Simulation summary

crystal of WS2 grown under hydrogen at 10^−2.5 bar, anion share 0.7 and a temperature of 1100 °C, with niobium doping of 10^20.7 per cm³ / our DFT code (r²SCAN) (remark: hydrogen from H2 or its compound with the anion, whichever gives it the lower chemical potential) / log₁₀ of the free-hole density n_h in cm⁻³: 20.70 / log₁₀ of the charge carried by compensating defects in e per cm³: 12.14 / supersaturation expressed as a chemical potential difference: -0.0880 eV
60 nm P-doped Ge (2×10¹⁹ cm⁻³) on Ga-doped Ge (1×10¹⁸ cm⁻³) after annealing for 10000 s at 633 °C / r²SCAN solubilities by mass action, with pair-diffusion equations / active surface doping concentration: 1.77 10¹⁹ cm⁻³
defect cluster of two Y impurities and one adjacent vacancy (CN = 4 vacant site) in HfO2 with Δμ(O) = −4.15 eV / VASP (PBEsol, Makov-Payne) (remark: Fermi level 2 eV below the conduction edge) / energy cost of forming the defect: 3.13 eV
Na2CaGeO4 (space group P-421c), no spin / r2SCAN / calculated energy band gap: 4.2 eV
Mg3Hf3Pd2 (space group P4/mmm) / PBEsol / formation enthalpy: -0.4 eV/atom
KBaCaPt (space group P3m1) / r2SCAN / atomic volume: 47 Å^3/atom
CrB-type LaGa / r²SCAN+rVV10 / atomic volume: 28 Å^3/atom
AcPt2Sn2(112) surface (space group I4/mmm) / r2SCAN / WF: 3.9 eV
TlHf2ZrS6 (space group Cm) / r2SCAN / D_calc: 5.19 g cm⁻³ / signed distance to the hull of all other phases (positive above): -3 meV atom⁻¹ / energy of cohesion: 5.47 eV/atom / density of states at the Fermi level: 0.32 per eV per atom
YPd2In (space group Fm-3m) / PBE / atomic volume: 20 Å^3/atom
Rh3Pt/Ru(0001) (ε = −2%, T = 200 °C, p = 10000 Pa) / RPBE (remark: counted from water less hydrogen) / ΔE(O*): 0.83 eV
W2Os2Pt (space group Cmcm) / PBEsol / magnetization M: 0.0 μ_B/atom
InAs–GaAs alloy (47% GaAs) doped with Be to 10^19.2 cm⁻³, grown at 900 °C, anion share 0.55 and a hydrogen partial pressure of 10^−1 bar, with a post-growth anneal at 400 °C / our DFT code (r²SCAN) / log₁₀ of the free-hole density n_h in cm⁻³: 19.20 / log₁₀ of the charge carried by compensating defects in e per cm³: 14.06 / common logarithm of the solubility per cubic centimeter: 20.40 / supersaturation expressed as a chemical potential difference: -0.572 eV
EuCuSF (space group P4/nmm) / r2SCAN (remark: the magnetic order is undecided) / maximum local magnetic moment: 6.72 Bohr magnetons / spontaneous magnetization: 1.25 T / lowest energy among non-FM spin configurations, referenced to FM: 0.0 meV per magnetic atom
SiO2: α-quartz with 2 C and 1 N added, and 2 O removed, in charge state +1, structure a287ac / our DFT code (PBEsol) / E − E_start: -0.79 eV
Li2Ce4N4S3 (space group I4/mmm) / r²SCAN+rVV10 / magnetization M: 0.0 μ_B/atom
thulium(III) sulfide (Tm2S3) (space group R-3c) / r2SCAN (remark: 4f levels left out) / calculated energy band gap: 2.9 eV; vs measured: Tm2S3 (cubic): band gap 2.43 eV
Si: silicon with 3 Si added, structure d2a00b / our DFT code (PBEsol) / E − E_start: -0.55 eV
rhombohedral NdOF (space group R-3m) / r2SCAN / atomic volume: 15 Å^3/atom; vs measured: volume 14.74 Å³/atom (diffraction)
LiSr2Cu3Se4 (space group Pmc21) / HSE06 / calculated energy band gap: 1.9 eV
ZrNbC2 (space group R-3m), H interstitial / r2SCAN / interstitial hydrogen binding energy: -1.25 eV / relaxation volume Ω_rel of an interstitial hydrogen atom: 2.8 Å^3 / net cell magnetic moment change ΔM for one added H atom: 0.00 Bohr magnetons
NaLuO2 (space group P63/mmc) / r2SCAN / magnetization M: 0.0 μ_B/atom
La3Ni4Si4 (space group I4/mmm) / r2SCAN / formation enthalpy: -0.7 eV/atom
defect chalcopyrite CdAl2Te4 / r2SCAN / D_calc: 4.86 g cm⁻³ / signed distance to the hull of all other phases (positive above): -22 meV atom⁻¹ / energy of cohesion: 3.06 eV/atom; vs measured: density 5.1 g/cm³ (defect chalcopyrite, structure uncertain)